First-principles data

Crystal & Space group & System & Theory & Computed band gap [eV] & measured \\
\hline
full-Heusler MnFe$_2$Si & - & shear strain of +1.2% between the [110] and [001] directions & MS2 & 0.00 & - \\
ordered Ba$_{0.25}$Ca$_{0.75}$ZnGe & #12 & -2.4% strain applied along the [001] axis & HSE06 & 0.00 & - \\
CdSb-type ZnAs & - & -0.8% strain applied along the [010] axis & HSE06 & 0.93 & unstrained ZnAs (Pbca): band gap = 0.9 eV (diffuse reflectance) \\
WFe$_2$ScN & #123 & - & TM & 0.00 & - \\
Mg$_3$NbIr$_4$ & #123 & - & r2SCAN & 0.00 & - \\
Ag$_3$PS$_4$ & #31 & (100) plane strained biaxially by +1%, remaining dimensions unchanged & GW (G0W0 from r2SCAN) & 2.06 & unstrained Ag3PS4 (Pmn21): band gap = 2.43 eV (powder, diffuse reflectance) \\
4H-ZnS & P63mc & +1.2% biaxial strain in the (0001) plane & MN15 & 4.85 & unstrained ZnS (4H, P63mc): band gap = 3.85 eV \\
Cd4Mg2Se5Te & P3m1 & at 0.5 GPa & HSE06 & 1.07 & - \\
LaCuAl$_2$Ga & #42 & - & HSE06 & 0.00 & - \\
ordered ZrS$_2$Br$_{1.5}$Cl$_{0.5}$ & #1 & - & HISS+SOC & 2.70 & - \\
AuLaO$_2$ & #166 & - & HSE06 & 3.76 & - \\
Mg2PtZn & P4/mmm & - & r2SCAN & 0.00 & - \\
ZrNbW$_2$Ge$_2$ & #99 & using the ZrNbV$_2$Ge$_2$ cell parameters & HSE06 & 0.00 & - \\
ordered ZnS$_{0.25}$Se$_{0.25}$Te$_{0.5}$ & #8 & +3% uniaxial deformation along [010], cell otherwise fixed & r2SCAN & 0.80 & - \\
KBaBi & #216 & using the KBaSb cell parameters & r2SCAN-L & 1.06 & - \\
Hf4CoAl & I422 & - & HSE06 & 0.00 & - \\